Calculated properties

HSE06 hybrid DFT gives tetragonal scheelite VBiO4 a volume of 12.7 Å³/atom. Experiment gives VBiO4 (Pbcn) a volume of 13.51 Å³/atom (diffraction).

r2SCAN meta-GGA predicts that TiRb2F5 (010) [#71] (film thickness 9.5 Å) has a mean distance to the nearest neighbour of 2.136 Å, a distance between the film's outermost nuclei of 8.636 Å and a shortest distance between two atoms of 1.884 Å.

vdW-DF-cx predicts that substitutional calcium on the strontium site in SrSiO3 [#221] (on 1 of 8 sublattice sites) has a substitution energy of -0.31 eV.

GGA-PBEsol predicts that Sn4Pd3 (10-11) [#166] (film thickness 7.3 Å) has a work function of 4.30 eV.

PET-OMat-S (machine-learned potential) predicts that a neutral platinum vacancy (site 4 of 5) in Pt12Mn3Hf [#123] (32 atoms per supercell, pure elements as reference) has a defect formation energy of 1.64 eV.

SevenNet-l3i5 (machine-learned potential) gives Lu8O8H7F [R3m] a transverse speed of sound in a polycrystal of 2.380 km/s and an elastic Debye temperature of 347.8 K.

r2SCAN meta-GGA predicts that a neutral H interstitial in Ni3Au4 [I4/mmm] (35-atom cell) (remark: doubtful) has a largest shift of a host atom of 0.092 Å.

HSE12s predicts that ZnAuYLa [#216] has a density of states within about 0.4 eV of the Fermi level of 0.689 states/eV per atom.

MS-PBEl predicts that TiMoC [R3m] has a density of states within about 0.4 eV of the Fermi level of 0.700 states/eV per atom.

r2SCAN meta-GGA gives Y2Pt2Ga3 [P-1] a volume of 18.9 Å³/atom.

r2SCAN+D3(BJ) predicts that As substituting for S (next to 2 Mo and 1 W) in W2TiMoS8 [Pmm2] (1 in 32) has a substitution energy of 2.10 eV.

r2SCAN+D3(BJ)-ATM gives the (010) surface of SrCa2Te3 [Immm] (16.1 Å film) an ionization energy of 4.78 eV.

HISS predicts that CrVTaC2 [#160] has a computed band gap of 0.00 eV.

r2SCAN+SOC predicts that Ga6AuPd5Mg3Ca3 [#12] (near pair) (remark: doubtful: it includes the strain energy of another functional's geometry) has an interaction energy of the pair (negative for attraction) of 0.032 eV.

HSE06 hybrid DFT gives Al substituting for Sn in AuSn2 [C2/c] (1 in 16) a density of states within about 0.4 eV of the Fermi level of 0.365 states/eV per atom.

r2SCAN meta-GGA predicts that substitutional aluminum on the mercury site in Cr2HgSe4 [#141] (on 1 of 4 sublattice sites) has a substitution energy of -1.19 eV.

WC predicts that CuPtSc (100) [#107] (film thickness 6.7 Å) has a density of states within about 0.2 eV of the Fermi level of 0.591 states/eV per atom.

PBEsol+SOC gives Fe substituting for B in BN [F-43m] (1 in 27) (remark: doubtful: the moment doesn't fit the electron count, so bands are partly filled on this k-mesh) a net spin moment of the cell of 4.854 μB, a largest spin moment on one atom of 3.517 μB and a largest orbital moment on one atom, in size of 0.026 μB.

vdW-DF2 predicts that a neutral phosphorus-on-gallium antisite defect (site 4 of 4) in Ga6N5P [#146] (24 atoms per supercell, pure elements as reference) (remark: doubtful: it includes the strain energy of another functional's geometry) has a defect formation energy of 3.51 eV.

SevenNet-l3i5 (machine-learned potential) gives substitutional carbon on the germanium site in GeS2 [#122] (on 1 of 10 sublattice sites) a substitution energy of 2.91 eV.

r2SCAN+SOC predicts that substitutional mercury on the aluminum site in AlMoNbTi [#99] (on 1 of 8 sublattice sites) has a density of states within about 0.4 eV of the Fermi level of 0.553 states/eV per atom.

MS1 predicts that Cu2MgSiS4 (100) [#121] (film thickness 13.4 Å) (remark: doubtful: it includes the strain energy of another functional's geometry) has a surface energy of 0.99 J/m2.

r2SCAN meta-GGA predicts that a neutral boron-on-arsenic antisite defect (next to 2 Ga and 2 In) in Ga4InBAs6 [#115] (supercell of 24 atoms) has a mean outward shift of the defect site's first shell of neighbours of -0.310 Å and a largest shift of a host atom of 0.335 Å.

MEAM (force field) gives Co5Cr (010) [#38] (film thickness 7.4 Å) a surface energy of 1.99 J/m2.

HSE06 hybrid DFT gives ordered GaAs0.4Sb0.6 (100) [#119] (film thickness 6.3 Å) an electron affinity of 4.49 eV.

GGA-PBEsol gives Ni2Pd2ScY11 [#6] (far configuration) an interaction energy of the pair (negative for attraction) of -0.079 eV.

HSE03 predicts that SnAu2SrS4 (010) [#23] (film thickness 19.0 Å) has an electron affinity of 3.99 eV.

EAM (force field) gives Cu7Ni2 [#162] a lowest optical phonon at the zone centre (negative if imaginary) of 96.47 cm⁻¹.

r2SCAN meta-GGA predicts that In4AgCu3ZrHf3Mg4 [#160] has an energy of mixing from Mg4Hf4Cu3AgIn4 and Mg4Zr4Cu3AgIn4 in the P-43m structure of -1.28 meV/atom.

rSCAN predicts that a (100)-oriented slab of GaSb (~14 Å thick, outermost Sb replaced by As) has a density of states within about 0.2 eV of the Fermi level of 0.337 states/eV per atom.

rev-vdW-DF2 gives Pd4HfTe5Se5 [#156] a density of states within about 0.4 eV of the Fermi level of 0.451 states/eV per atom.

HSE06 hybrid DFT predicts that ZnV4GeC2 (11-20) [#187] (film thickness 5.9 Å) (remark: doubtful: it includes the strain energy of another functional's geometry) has a surface energy of 2.61 J/m2.